In3P2Sb (space group I-4m2, tetragonal) | r2SCAN+D3(BJ) (remark: doubtful: it includes the strain energy of another functional's geometry) | formation enthalpy -0.26 eV atom⁻¹
stannite-type copper zinc germanium selenide, +5.4% shear strain between [001] and [100] | CHGNet 0.3.0+D3(BJ) (machine-learned potential) | minimum optical phonon frequency ω_min at the Γ point (imaginary modes negative) 29.10 cm^-1
antimony trifluoride (space group Ama2, orthorhombic), at 2 GPa | PET-OMAD-S+D3(BJ) (machine-learned potential) (remark: doubtful: it relaxed to a cell whose proportions differ from the given one's by over 8%; without LO-TO splitting) | highest-frequency Γ mode without LO–TO splitting 530 cm^-1
ZrV2C2 (space group R-3m, rhombohedral) | DFT (r2SCAN) | lattice constant a 3.064 angstrom | c-axis lattice parameter 21.80 angstrom | theoretical density 6.103 g/cm³ | mean nearest-neighbour distance 2.089 angstrom
thallium bismuth sulfide (space group R3m, rhombohedral) | DFT (r2SCAN) | lattice constant a 4.081 angstrom | c-axis lattice parameter 22.96 angstrom | theoretical density 7.182 g/cm³ | mean nearest-neighbour distance 2.900 angstrom
ZnCd4S2Se3 (space group R3m), -1% biaxial strain in the (0001) plane | hybrid DFT (HSE06) | minimum optical phonon frequency ω_min at the Γ point (imaginary modes negative) 26.76 cm^-1
Mn3Ni2 (space group P4/mmm) | DFT (r2SCAN) | total magnetic moment per atom 2.64 Bohr magnetons per atom
ZrIrSb (space group F-43m), -3.6% biaxial strain in the (001) plane, other dimensions held | hybrid DFT (HSE06) | calculated minimum direct energy gap 3.044 eV [measured: unstrained ZrIrSb (F-43m): smallest direct gap = 1.9 eV (powder, diffuse reflectance)]
ZnZr3 (space group Pmmn), on the lattice of MgZr3 | DFT (PBEsol) | average DOS within approximately ±0.2 eV of the Fermi level 1.005 states/eV per atom
In3Ga3Sb2As4 (space group Cm) | PET-MAD-S 1.6 (machine-learned potential) | formation enthalpy -0.31 eV atom⁻¹
A15 Nb3In, at 3 GPa | HISS | average volume per atom 18.1 Å³/atom [measured: Nb3In (Pm-3n) at ambient pressure: volume = 18.64 Å³/atom (diffraction)]
TiNbC2 (space group P-6m2, hexagonal) | DFT (LDA) | incompressibility 242 GPa